Cu3PSe4 (space group P-43m), +1% (001) biaxial strain, out-of-plane dimension fixed by DFT (PBEsol) -> lowest zone-center optical phonon frequency (negative if imaginary) 60.32 cm-1
ordered Ta0.5Nb0.5PtPd4 (space group C2/m), +4.5% uniaxial deformation along [100], cell otherwise fixed by DFT (r2SCAN) -> mean nearest-neighbour (NN) spacing 2.741 Å, shortest center-to-vertex distance in the Pt coordination polyhedron 2.729 Å, d_max from Pt to its first coordination shell 2.860 Å
Sn3GeS2Se6 (space group P3m1), +0.8% biaxial strain in the (0001) plane by r2SCAN+D3(BJ) -> perpendicular strain ε⊥ along the (0001) normal -0.677 %
CaF2 (space group Fm-3m), uniaxial strain ε = -1% along [110] by DFT (r2SCAN) -> static dielectric constant κ 7 [experiment: unstrained CaF2 (fluorite, Fm-3m): static permittivity 6.7 (293 K)]
CaLi4Sb2 (space group R-3m) by PET-OMat-S+D3(BJ) (machine-learned potential) -> lowest zone-center optical phonon frequency (negative if imaginary) 69.83 cm-1
Cu2Si (space group Fm-3m) by hybrid DFT (HSE06) -> formation energy from the elements 0.1 eV/atom
CdCu2SiSeTe3 (space group Cm) by DFT-LDA -> theoretical direct band gap 0.220 eV
NbBa2LiO6 (space group Fm-3m) by DFT (PBEsol) -> GH 30.39 GPa, E_VRH 81.58 GPa, elastic stiffness coefficient c11 119.3 GPa, elastic stiffness coefficient c12 69.77 GPa, elastic stiffness coefficient c44 34.86 GPa, Poisson's ratio (Voigt–Reuss–Hill average) 0.342
ScAlCO (space group P63mc), +0.8% uniaxial strain along [1-100] by PET-MAD-S 1.6 (machine-learned potential) -> mean atomic volume 12 Å³ per atom [experiment: unstrained ScAlCO (R-3m): volume 11.55 Å³/atom (293 K, diffraction)]
VAgBaNaSe4 (space group I-4) by SevenNet-0 (machine-learned potential) -> lowest zone-center optical phonon frequency (negative if imaginary) 31.86 cm-1
Sn2O3 (space group C2/m), under biaxial strain of +1% in the (001) plane by r2SCAN+D3(BJ) -> a-axis length 14.72 Å, unit cell dimension b 3.246 Å, cell length c 7.960 Å, theoretical density 5.915 g/cc, mean nearest-neighbour (NN) spacing 2.074 Å, shortest center-to-vertex distance in the O coordination polyhedron 2.037 Å
In2S (space group P-3m1) by DFT-LDA (remark: doubtful) -> density of electronic states g(E) within roughly 0.4 eV on either side of the Fermi level 0.323 states/eV per atom
ordered Ag2AuTa0.5Nb0.5Se4 (space group P-4m2) by DFT (PBEsol) -> mean atomic volume 28 Å³ per atom
Zr3Ni2Ga (space group P4/mmm) by hybrid DFT (HSE06) (remark: without LO-TO splitting) -> highest optical phonon frequency at Γ 212 cm-1
Sc2Se3 (space group Immm), +0.5% uniaxial strain along [010] by hybrid DFT (HSE06) -> theoretical band gap 1.5 eV [experiment: unstrained Sc2Se3 (Fddd): band gap 2.13 eV]
Mo3Nb2Al (space group P2/m) by SG4 -> mean atomic volume 16 Å³ per atom